At the DFT (LDA) level, the Ca-Al-Ga compound Ca2Al7Ga (C222) (remark: doubtful: it includes the strain energy of another functional's geometry) shows a ΔHf of -0.23 eV/atom.

According to DFT-PBEsol, MgCdTe2 (I-42d) has a ΔHf of -0.60 eV/atom.

According to DFT-r2SCAN, Pt5Se7Te3 (Cm) (remark: doubtful: it includes the strain energy of another functional's geometry) has a ΔHf of -0.42 eV/atom.

According to r2SCAN+rVV10, Ru2NiCuAl4 (I4mm) (remark: doubtful: it includes the strain energy of another functional's geometry) has a ΔHf of -0.62 eV/atom.

At the DFT-HSE06 level, Ag2ClF2 (Fddd) (remark: doubtful: it includes the strain energy of another functional's geometry) shows a ΔHf of -0.82 eV/atom.

According to PET-MAD-S 1.6 (machine-learned potential), the Sc-Au-Zn compound ScAuZn (P-62m) has a ΔHf of -0.70 eV/atom.

At the r2SCAN+D3(BJ) level, a sheet of ScTeSe4 (C2/m) (1 layer) shows a ΔHf of -0.64 eV/atom.

At the DFT-PBEsol level, europium(II) iodide (EuI2) (Pbca) shows a ΔHf of -1.82 eV/atom. In experiments on EuI2 (P21/c), the formation enthalpy is -574.6 kJ/mol (298 K, Knudsen effusion).